Calculated properties

TiAgPtAl (I-4m2), on the lattice of TiCoPtAl; DFT-LDA; N(E) within ~0.2 eV of EF 0.394 states/eV per atom; mean Fermi velocity ⟨vF⟩ 2.380 10⁵ m/s
cubic CsN2V (Fd-3m, cubic), +1% uniaxial strain along [110], other dimensions held; HSE06 hybrid DFT; calculated electronic band gap 1.23 eV
orthorhombic Bi3O7Pb (C2221, orthorhombic); r2SCAN meta-GGA (remark: doubtful: the average over energy may be far from the value at the Fermi level itself, and can even change the other way); N(E) within ~0.4 eV of EF 0.286 states/eV per atom
L12 AgPt3 (Pm-3m, cubic), +1.5% uniaxial strain along [111]; M11-L (remark: doubtful: the k-mesh, or the interpolation on it, may be too coarse); N(E) within ~0.2 eV of EF 0.805 states/eV per atom
ZrTiSnS6 (R3), +2% biaxial strain in the (0001) plane; mTASK; calculated minimum direct band gap 1.645 eV
brannerite-type ZnV2O6 (C2/m), -1.5% biaxial strain in the (010) plane; GLLB-SC; calculated electronic band gap 3.46 eV; vs experiment: unstrained ZnV2O6 (C2/m): band gap 2.09 eV (powder, diffuse reflectance)
monoclinic SnNb2O6 (tin niobate) (C2/c, monoclinic), +4.5% biaxial strain in the (001) plane; r2SCAN meta-GGA; half-trace of the in-plane stress tensor (compression negative) 8.807 GPa
orthorhombic GeLaNi2 (Cmcm, orthorhombic), -1.6% biaxial strain in the (001) plane; GGA-PBEsol; volume 17.2 Å³/atom
cubic CuIn3 (Pm-3m, cubic); GGA-PBEsol; volume 21.0 Å³/atom
cubic perovskite thallium manganese trichloride; SCAN; largest on-site spin moment 4.454 μB; vs experiment: TlMnCl3 (phase not stated): ordered moment 4.7 μB (for Mn, 77 K)
rhombohedral ZnGeO3 (zinc metagermanate) (R32, rhombohedral), on the lattice of NiGeO3; SevenNet-l3i5 (machine-learned potential); K0 214 GPa
orthorhombic Cu5Ni (Cmmm, orthorhombic), at 2.5 GPa; HSE06 hybrid DFT; N(E) within ~0.2 eV of EF 0.239 states/eV per atom
monoclinic F8LuSrY (C2/c, monoclinic); GGA-PBEsol (remark: doubtful); directionally averaged hole effective mass (harmonic mean) 4.925 mₑ
orthorhombic Co5W (Amm2, orthorhombic), on the lattice of WIr5; GGA-PBEsol; N(E) within ~0.2 eV of EF 1.328 states/eV per atom; spin polarization near the Fermi level -44.10 %; largest on-site spin moment 1.859 μB
tetragonal ordered ZnGe0.5Si0.5N2 (I-4, tetragonal); HSE06 hybrid DFT; calculated electronic band gap 4.02 eV
monoclinic BiS2 (bismuth disulfide) (C2/m, monoclinic); rev-vdW-DF2 (remark: doubtful); directionally averaged hole effective mass (harmonic mean) 0.368 mₑ
tetragonal Ba2F6Zn (I4/mmm, tetragonal); r2SCAN meta-GGA; median optical transition energy 13.98 eV
MgMn2NbO6 (P1); vdW-DF-cx (remark: doubtful); directionally averaged hole effective mass (harmonic mean) 4.787 mₑ
orthorhombic CaSc2O4 (calcium scandium oxide) (Pnma, orthorhombic), +5.4% shear strain between [100] and [010]; BLYP; calculated electronic band gap 3.51 eV
orthorhombic NbO7Y3 (Pnma, orthorhombic); r2SCAN meta-GGA; volume 13.2 Å³/atom
HfTiVSe6 (Cm), +3% uniaxial strain along [010], other dimensions held; rev-vdW-DF2; calculated electronic band gap 0.00 eV
tetragonal ClH4InNa2O4 (P4/nmm, tetragonal); DFT-LDA; calculated electronic band gap 3.27 eV
tetragonal Br6Cs2HgPd (I4/mmm, tetragonal), -3% uniaxial strain along [100]; GGA-PBEsol; volume 32.5 Å³/atom
orthorhombic FeMnPtTi (Pmmm, orthorhombic), +2.4% uniaxial strain along [001]; CHGNet 0.3.0 (machine-learned potential); volume 13.8 Å³/atom
monoclinic ordered In2SSe1.5Te0.5 (Pm, monoclinic); r2SCAN+D3(BJ); heat of formation -0.64 eV/atom
orthorhombic Ag2Rb2Se4Ti (C222, orthorhombic); r2SCAN meta-GGA; absorption edge at α = 10 μm⁻¹ 2.365 eV; power reflection coefficient at 589 nm 24.23 %; n(589 nm) 2.932; optical constant k at λ = 589 nm 0.135; n(193 nm) 2.083; optical constant k at λ = 193 nm 1.048
tetragonal AlGeW (I4mm, tetragonal); HSE06 hybrid DFT (remark: without LO-TO splitting); top zone-centre optical mode 350 cm-1
CuGaF4 (P-43m), at 4 GPa; r2SCAN meta-GGA; calculated electronic band gap 0.00 eV
orthorhombic BaCuLaS3 (Cmcm, orthorhombic); GGA-PBEsol; average electron effective mass 0.70 mₑ
rhombohedral Al5Co2Ru3 (R-3m, rhombohedral), at 3 GPa; r2SCAN meta-GGA; volume 12.4 Å³/atom
GaAl5P4N2 (Cm); PET-OMAD-S+D3(BJ) (machine-learned potential); lowest optical-branch frequency at the BZ center (negative for an imaginary mode) 84.00 cm-1
K2CuAuCl6 (I4/mmm), +0.5% biaxial strain in the (001) plane; GGA-PBEsol; volume 25.2 Å³/atom